At the HISS level, B₇N₄P₃ [Cm] (remark: doubtful: the k-points may have missed a band edge, or a crossing of bands) shows a calculated band gap of 1.6 eV.
According to DFT-HSE06, the ordered Hf₀.₅Zr₀.₅As₀.₅P₀.₅(112̄0) surface [P6̄m2] (9.2 Å thick) has a calculated band gap of 0.0 eV.
According to rMS-RPBEl, ZrFe4Si2 [P42/mnm] has a calculated band gap of 0.0 eV.
As measured, bulk MgMoO4 (C2/m) has a band gap of 4.97 eV (single crystal, optical absorption edge). According to DFT-HSE06, the wolframite-type magnesium molybdate(010) surface (17.1 Å thick) has a calculated band gap of 4.2 eV.
According to DFT-r2SCAN, the ZnSr₂PAs(100) surface [Cmc2₁] (8.4 Å thick) has a calculated band gap of 0.9 eV.
According to DFT-r2SCAN, the NiCs₂Cl₅(100) surface [I4mm] (10.8 Å thick) has a calculated band gap of 0.8 eV.
According to HSE12s, the RhNaRb₂Br₆(101̄0) surface [P3̄m1] (12.7 Å thick) has a calculated band gap of 3.4 eV.
At the DFT-HSE06 level, the Mo₂W₃V₃(100) surface [Immm] (4.6 Å thick) shows a calculated band gap of 0.0 eV.
According to DFT-HSE06, the GaAg₈(110) surface [I4/mmm] (12.1 Å thick) has a calculated band gap of 0.0 eV.
At the DFT-PBEsol level, the CsHIF₇(100) surface [P1̄] (10.2 Å thick) shows a calculated band gap of 4.5 eV.
According to HSE12, the (11-20) surface of KLiTlSb [R3m] (4.7 Å film) has a calculated band gap of 1.5 eV.
At the rev-vdW-DF2 level, the Si₄CGe₃(112̄0) surface [P3m1] (5.5 Å thick) shows a calculated band gap of 0.0 eV.
At the DFT-PBEsol level, the WGaInO₆(100) surface [P4̄2₁m] (7.0 Å thick) (remark: doubtful: the cells may differ in a second way, such as a distortion that only some of them made, so their differences needn't come from the stated change) shows a calculated band gap of 2.4 eV.
According to r2SCAN+D3(BJ), Ga₄In₂SeS₅ [Cm] has a calculated band gap of 1.5 eV.
According to HSEsol+SOC, MgCdSSe [P4/mmm] has a calculated band gap of 0.4 eV.
At the DFT-r2SCAN level, a (100) slab of Au₃BaGe (thickness: approx. 12 Å, indexing: ordered cell, substitution: Cu for outermost Au) shows a calculated band gap of 0.0 eV.
At the r2SCAN+D3(BJ) level, HfZrS3Te [Pm] (remark: doubtful: the gap is so narrow that the bands may be crossed or inverted) shows a calculated band gap of 0.1 eV.
At the M11 level, ordered Cs₀.₅Na₂.₅As [P3m1] shows a calculated band gap of 4.3 eV.
At the DFT-HSE06 level, Al₂Pd₈Hf [Immm] shows a calculated band gap of 0.0 eV.
At the optB88-vdW level, ordered Ga₀.₅Al₀.₅Sb [Pca2₁] shows a calculated band gap of 0.0 eV.
At the PBEsol+DMFT level, Ni₅Rh₄Co₂ [P1̄] shows a calculated band gap of 0.0 eV.
At the BLYP level, CsAuSe3 [C2/c] shows a calculated band gap of 1.4 eV.
At the HSE03+SOC level, the Cu₂Au₃(001) surface [C2/m] (8.9 Å thick) shows a calculated band gap of 0.0 eV.
At the LDA (VWN) level, ordered Mg₀.₅Zn₀.₅Pd [P4/mmm] shows a calculated band gap of 0.0 eV.
At the v2-sregTM level, the (11-20) surface of TiVC [R3m] (6.0 Å film) shows a calculated band gap of 0.0 eV.
At the evGW0@r2SCAN level, CsRbSe [P4/nmm] shows a calculated band gap of 3.2 eV.
According to BEEF-vdW, the (11-20) surface of SrCu [R-3m] (6.4 Å film) has a calculated band gap of 0.0 eV.
According to optPBE-vdW, Zn₄Ni₂Y [P4₂/mnm] has a calculated band gap of 0.0 eV.
According to SOGGA, Ag2InGaSe2Te2 [C2] has a calculated band gap of 0.2 eV.
According to DFT-PBEsol, the Ta₂ZrC₃(001) surface [I4/mmm] (20.3 Å thick) has a calculated band gap of 0.0 eV.
According to DFT-PBEsol, the SnNbY(100) surface [P4/nmm] (8.3 Å thick) has a calculated band gap of 0.0 eV.
According to TM, the ZnCuHf₄(110) surface [P4/mmm] (4.5 Å thick) has a calculated band gap of 0.0 eV.